Calculated properties

WAl5 (R32), +3.6% uniaxial strain along [1-100]
functional: PET-MAD-S 1.6 (machine-learned potential)
energy relative to the unstrained cell: 9.083 meV/atom
uniaxial stress, positive in tension: 5.096 GPa

Zn4SSe3 (P3m1), at 3 GPa
functional: HSE06
calculated smallest direct gap: 2.626 eV

Na2CN2 (C2/m)
functional: HSE06
lattice constant a: 5.017 Å
lattice constant b: 4.988 Å
lattice constant c: 5.626 Å
density: 2.175 g/cm³
mean distance to the nearest neighbour: 1.701 Å
β of the conventional cell: 111.1 °

Ni2SiO4 (Fd-3m), +3% biaxial strain in the (111) plane, other dimensions held
functional: PBEsol
largest spin moment on one atom: 1.585 μB
energy relative to the unstrained cell: 24.07 meV/atom
mean in-plane stress, positive in tension: 13.06 GPa
observed: unstrained Ni2SiO4 (Pnma): ordered moment = 2.03 μB (for Ni, 2 K, neutron powder diffraction)